Benchmark for C6H8N2O6 (P-1)

Volume. Calculations give 8.96 Å³/atom with r2SCAN+rVV10. Measurements give 9.83 Å³/atom (293 K, diffraction).